DFT results

orthorhombic FeCoNi<sub>2</sub>B<sub>4</sub> (Pmm2, No. 25), +4.5% shear, axes [100] and [010] by DFT (PBE) → computed bandgap 0.00 eV
trigonal ordered In<sub>0.5</sub>Al<sub>0.5</sub>N (P3m1, No. 156), (11-20) plane strained biaxially by +2% by DFT (PBEsol) → lattice parameter along the a axis 3.346 Å, lattice parameter c 5.558 Å, theoretical density 5.326 g/cc, mean NN distance 1.969 Å, minimum first-shell distance around N 1.888 Å, distance from N to its farthest first-shell neighbor 2.209 Å
tetragonal KIr<sub>4</sub>O<sub>8</sub> (I4/m, No. 87), uniaxially strained by +2% along [001] by DFT (PBE) → volume 12.7 Å³/atom; vs observed: unstrained KIr4O8 (I4/m): volume = 12.23 Å³/atom (110 K, diffraction)
trigonal PbZnSe<sub>2</sub> (P3m1, No. 156) by LDA (VWN) → hole conductivity effective mass (directional harmonic mean) 0.431 m0
Nb2WVO8 (Cmm2) by DFT (LDA) → density of electronic states g(E) within roughly 0.4 eV on either side of the Fermi level 0.424 states/eV per atom, spin polarisation in the vicinity of the Fermi level 17.48 %, largest atomic spin magnetic moment 1.571 Bohr magnetons
cubic Fe<sub>3</sub>Rh (Fm-3m, No. 225) by DFT (PBE) → density of electronic states g(E) within roughly 0.2 eV on either side of the Fermi level 0.527 states/eV per atom, average electron speed at the Fermi level 3.370 10⁵ m/s, spin polarisation in the vicinity of the Fermi level -13.92 %, largest atomic spin magnetic moment 2.842 Bohr magnetons
TiMo (Cmmm), +1.2% shear strain between [100] and [010] by EAM (force field) (remark: doubtful: it relaxed to a cell whose proportions differ from the given one's by over 8%) → minimum optical phonon frequency ω<sub>min</sub> at the Γ point (imaginary modes negative) 115.0 cm-1
monoclinic SnSiGe<sub>8</sub>C<sub>2</sub> (Cm, No. 8) by DFT (PBEsol) → minimum first-shell distance around Si 1.890 Å, distance from Si to its farthest first-shell neighbor 1.890 Å
Rb3K3Ag2O2 (Pmmm) by DFT (r2SCAN) → hole conductivity effective mass (directional harmonic mean) 1.283 m0
wurtzite AlP (P63mc), +1% uniaxial strain along [1-100] by DFT (PBE) → minimum optical phonon frequency ω<sub>min</sub> at the Γ point (imaginary modes negative) 104.9 cm-1, average ε<sub>∞</sub> 8.186; vs observed: unstrained AlP (F-43m): electronic permittivity = 7.54
monoclinic Ta<sub>2</sub>NbSbO<sub>10</sub> (Pm, No. 6) by DFT (PBE) → volume 14.2 Å³/atom
cubic InF<sub>3</sub> (Pm-3m, No. 221) by DFT (r2SCAN) → volume 17.8 Å³/atom; vs observed: InF3 (R-3c): volume = 15.19 Å³/atom (diffraction)
rhombohedral Hf<sub>2</sub>CN (R-3m, No. 166), (0001) plane strained biaxially by +1% by MACE-MPA-0 (machine-learned potential) → total energy per atom referenced to zero strain 4.220 meV/atom, average in-plane normal stress (+ tensile, − compressive) 5.509 GPa
rhombohedral YAl<sub>3</sub>O<sub>6</sub> (R3, No. 146) by DFT (PBE) (remark: doubtful: it includes the strain energy of another functional's geometry) → formation energy from the elements -3.02 eV/atom
orthorhombic GeNb<sub>3</sub>C<sub>3</sub>Sn (Pmm2, No. 25), in the unit cell of GePb<sub>3</sub>C<sub>3</sub>Sn by DFT (r2SCAN) → mean NN distance 2.163 Å, average distance from the Nb site to its first coordination shell 2.184 Å
anatase TiO<sub>2</sub> (I4<sub>1</sub>/amd, No. 141) by DFT (PBEsol) → hole conductivity effective mass (directional harmonic mean) 1.401 m0; vs observed: hole mass = 0.8 m_e (anatase)
luberoite (Pt<sub>5</sub>Se<sub>4</sub>) by DFT (PBEsol) → volume 18.4 Å³/atom; vs observed: volume = 18.35 Å³/atom (diffraction)
lonsdaleite Ge, (10-10) plane strained biaxially by +1.2% by DFT (PBEsol) → minimum optical phonon frequency ω<sub>min</sub> at the Γ point (imaginary modes negative) 51.70 cm-1
rhombohedral MoSTe (R3m, No. 160), (0001) plane strained biaxially by +3.6% by PBE+D3(BJ) → lattice strain perpendicular to the (0001) planes -2.120 %
H4MgO2BrCl (Cm), on the lattice of H4MnO2BrCl by PBE+U (remark: doubtful) → hole conductivity effective mass (directional harmonic mean) 1.558 m0
PtPd3Si4 (P4mm) by DFT (PBE) → density of electronic states g(E) within roughly 0.2 eV on either side of the Fermi level 0.225 states/eV per atom
awaruite (Ni<sub>3</sub>Fe) by DFT (r2SCAN) → bulk elastic modulus 212 GPa
orthorhombic AuAgHg<sub>2</sub> (Pmm2, No. 25), (001) plane strained biaxially by -0.75% by DFT (r2SCAN) (remark: doubtful: it includes the strain energy of another functional's geometry) → total energy per atom referenced to zero strain 1.923 meV/atom
orthorhombic ordered W<sub>0.5</sub>Mo<sub>0.5</sub> (Cmmm, No. 65), (100) plane strained biaxially by +1.6% by EAM (force field) → volume 16.2 Å³/atom
tetragonal WCrCN (I-4m2, No. 119), 2 GPa by DFT (PBE) → density of electronic states g(E) within roughly 0.2 eV on either side of the Fermi level 0.606 states/eV per atom, spin polarisation in the vicinity of the Fermi level 20.79 %, largest atomic spin magnetic moment 2.211 Bohr magnetons
monoclinic CsKGe<sub>2</sub>Br<sub>6</sub> (Pm, No. 6), uniaxially strained by -1% along [100] by HSE06@PBE → computed bandgap 3.91 eV
cubic Sr<sub>3</sub>Cd (Fm-3m, No. 225) by PW91 → volume 39.1 Å³/atom
tetragonal PbTiO<sub>2</sub>Te (I4mm, No. 107), 5 GPa by DFT (PBEsol) → density of electronic states g(E) within roughly 0.2 eV on either side of the Fermi level 0.271 states/eV per atom
Hg5S3Se2 (I-4m2) by Stillinger-Weber (force field) → C<sub>44</sub> 26.29 GPa, Hill-averaged Poisson ratio 0.341, polycrystalline P-wave velocity 3.367 km s⁻¹, shear sound speed (polycrystalline) 1.655 km s⁻¹, Θ<sub>D</sub> (elastic) 186.1 K
tetragonal Fe<sub>2</sub>CoNi (P4/mmm, No. 123), uniaxially strained by -0.75% along [100] by DFT (PBE) → net spin moment 1.78 μB per atom
trigonal ReSTe (P-3m1, No. 164) by SevenNet-0 (machine-learned potential) (remark: doubtful: it includes the strain energy of another functional's geometry) → formation energy from the elements -0.03 eV/atom
Al3BN4 (Pm) by HSE06@PBE → computed bandgap 5.52 eV